Task: estimate the BLYP result for γ-CuBr (F-43m) (+0.8% uniaxial strain along [110]).
Answer: volume 26.2 Å³ per atom
In experiments on unstrained CuBr (F-43m), the volume is 23.09 Å³/atom (diffraction).

Task: estimate the DFT-PBEsol result for a sheet of As4Se4BrClI2 (+2.25% uniaxial strain along a shortest lattice vector).
Answer: lattice constant a 3.904 Å, lattice constant b 9.689 Å, mean distance to the nearest neighbour 2.557 Å, height between the outermost atoms 6.962 Å, shortest distance from Se to its first shell of neighbours 2.417 Å and longest distance from Se to its first shell of neighbours 2.663 Å

Q: What does DFT-PBE give for SrCaCo$_4$As$_4$ (C2/m)?
A: The net moment is 0.24 μB per atom.

Task: estimate the DFT-PBEsol result for ScInGeSiO7 (P1).
Answer: energy of formation -2.49 eV per atom

Q: What does PET-OMAD-S (machine-learned potential) give for GaAlN$_2$ (Cm)?
A: The volume is 10.9 Å³ per atom.

Q: What does DFT-PBE give for SrLa$_2$SnO$_6$ (R32)?
A: The density is 5.291 g/cm³, the mean distance to the nearest neighbour is 2.173 Å, the lattice constant a is 6.229 Å, the lattice constant c is 16.25 Å and the mean distance from the La site to its 3 nearest neighbours is 2.302 Å.

Q: What does DFT-PBE give for vacancy-ordered double perovskite Cs2SnCl6 (Fm-3m) (-2% biaxial strain in the (001) plane) (remark: without LO-TO splitting)?
A: The top optical phonon is 284 cm⁻¹.
Experiment gives unstrained Cs2SnCl6 (vacancy-ordered double perovskite, Fm-3m) a highest zone-centre phonon of 308 cm⁻¹ (powder, Raman spectroscopy).

Task: estimate the GFN1-xTB (tight binding) result for Co$_3$NiSi$_8$ (Pm$\bar{3}$m) (under uniaxial strain of +2% in the [110] direction).
Answer: energy relative to the unstrained cell 1.702 meV/atom and uniaxial stress, positive in tension 2.119 GPa

Task: estimate the DFT-PBE result for CaCdHg$_6$S$_8$ (P$\bar{4}$2m) (remark: doubtful: the gap is so narrow that the bands may be inverted).
Answer: mean electron mass 0.04 electron masses

Task: estimate the DFT-PBE result for Sn$_4$Ge$_3$Si$_3$ (Imm2) (under uniaxial strain of +0.75% in the [001] direction).
Answer: longest distance from Si to its first shell of neighbours 2.628 Å and mean transverse strain -0.217 %

Task: estimate the HSE06@PBE result for AlBN$_2$ (R3m) (under uniaxial strain of +1% in the [0001] direction).
Answer: calculated smallest direct gap 5.319 eV

Task: estimate the DFT-PBE result for beta-Sn (biaxially strained by +3% in the (001) plane).
Answer: calculated band gap 0.00 eV
In experiments on unstrained Sn (I41/amd), the band gap is 0 eV (a metal, no gap).

Task: estimate the DFT (r2SCAN) result for Sn$_2$PbSi (R3m).
Answer: lattice constant a 4.523 Å, lattice constant c 22.16 Å, density 5.999 g/cm³, mean distance to the nearest neighbour 2.688 Å, shortest distance from Pb to its first shell of neighbours 2.742 Å and longest distance from Pb to its first shell of neighbours 2.921 Å

Task: estimate the rev-vdW-DF2 result for Ge$_4$SSe$_2$Te (Pm).
Answer: lattice constant a 4.466 Å, lattice constant b 3.920 Å, lattice constant c 11.02 Å, density 5.236 g/cm³, mean distance to the nearest neighbour 2.563 Å and β of the conventional cell 90.64 °

Q: What does DFT-PBE give for Ni2ZrTiO6 (R3)?
A: The mean electron mass is 2.54 electron masses.

Task: estimate the SevenNet-l3i5 (machine-learned potential) result for Sn$_2$ZrTiO$_6$ (Pmm2).
Answer: lowest optical phonon at the zone centre (negative if imaginary) -80.10 cm⁻¹

Task: estimate the WC result for CaIn$_2$C$_2$ (P2/m).
Answer: energy of formation 0.84 eV per atom

Q: What does r2SCAN+rVV10 give for a 2D sheet of HfZrTiSe$_6$?
A: The ionization potential is 5.74 eV.

Task: estimate the RPBE+D3 result for Ga$_8$SeS$_7$ (P3m1).
Answer: hole mass (harmonic mean over directions) 0.415 m_e

Task: estimate the DFT-PBE result for Mn$_3$RuGe$_4$ (R3) (at p = 4 GPa).
Answer: lattice constant a 6.747 Å, lattice constant c 8.255 Å, density 8.517 g/cm³, mean distance to the nearest neighbour 2.435 Å and mean distance from the Ru site to its 13 nearest neighbours 2.745 Å

Task: estimate the DFT (LDA) result for hexagonal LiO (+1.5% biaxial (0001) strain at constant perpendicular cell length) (remark: doubtful).
Answer: hole mass (harmonic mean over directions) 2.524 m_e

Q: What does GFN1-xTB (tight binding) give for GaP (R$\bar{3}$m)?
A: The volume is 23.6 Å³ per atom.
Experiment gives GaP (F-43m) a volume of 20.24 Å³/atom (diffraction).

Q: What does MACE-MPA-0 (machine-learned potential) give for HfZrSi$_2$O$_8$ (I$\bar{4}$m2) (at p = 6 GPa)?
A: The volume is 10.9 Å³ per atom.

Q: What does DFT-PBEsol give for CuMnO2 (P-1) (at 4.5 GPa)?
A: The largest spin moment on one atom is 3.432 μB.
In experiments on CuMnO2 (triclinic low-temperature crednerite (C-1 setting), P-1) at ambient pressure, the ordered moment is 3.03 μB (for Mn, 4 K, neutron powder diffraction).